DFT results

LDA gives Si [Cmcm] a volume of 15.4 Å³ per atom. Experiment gives Si (Fd-3m) a volume of 20.02 Å³/atom (298 K, diffraction). vdW-DF-C09 predicts that TiNi6Al [Pmm2] (lattice fixed to that of TiCu6Al) has a DOS near E_F (about ±0.2 eV) of 1.046 states/eV per atom. PBEsol predicts that Sc2Pt2Al [Immm] (remark: without LO-TO splitting) has a highest phonon wavenumber at q = 0 (without LO–TO splitting) of 364 cm^-1. HSE06 gives Nb3Si5C8 [P3m1] (2 GPa) a calculated band-gap energy of 0.00 eV. MACE-MPA-0 (machine-learned potential) predicts that SnPtO4 [I41md] has a ΔE_f of -1.19 eV atom⁻¹. PET-OMAD-S (machine-learned potential) gives Cd3Zn2STe4 [Cm] a K_0 of 46 GPa. LDA gives SnHg2ZnTe4 [P-4m2] (remark: doubtful: it includes the strain energy of another functional's geometry) a ΔE_f of -0.09 eV atom⁻¹. AM05 gives Ti2Te [P63/mmc] a DOS near E_F (about ±0.2 eV) of 0.658 states/eV per atom, a Voigt–Reuss–Hill shear modulus of 60.11 GPa, a Young's modulus (Voigt–Reuss–Hill average) of 150.9 GPa, an elastic stiffness constant C11 of 153.7 GPa, an elastic stiffness constant C12 of 60.32 GPa and an elastic stiffness constant C13 of 73.63 GPa. evGW0@r2SCAN gives ZrTeSe4 [C2/m] (biaxial ε_∥ = -3%, (100) plane) a calculated lowest direct bandgap of 1.009 eV. vdW-DF-cx predicts that GeSbS [C2/m] (remark: doubtful: it includes the strain energy of another functional's geometry) has a ΔE_f of -0.19 eV atom⁻¹. AM05+U predicts that K2NiPbO4 [P2/m] (ferromagnetic) has a magnetization M of 0.25 μB per atom. r²SCAN gives Fe3Ag5CoNi [Pm] (remark: doubtful: it includes the strain energy of another functional's geometry) a ΔE_f of 0.39 eV atom⁻¹. HISS predicts that TaW3S4Se4 [Imm2] (-2.4% biaxial strain in the (010) plane, other dimensions held) has a calculated band-gap energy of 0.00 eV. GAM predicts that Ca2Hf2S3O3 [Fmm2] (lattice fixed to that of Ca2Ti2S3O3) (remark: doubtful) has a hole effective mass m_h* harmonically averaged over directions of 2.396 m_0. r2SCANh predicts that KUO3 [Pm-3m] has a maximum atom-resolved spin moment of 0.881 μ_B. As measured, it has an ordered moment of 0.2 μB (for U, low-temperature neutron powder diffraction). WC predicts that SrTlO6I [P312] (-1% uniaxial strain along [1-100]) has a calculated lowest direct bandgap of 1.860 eV.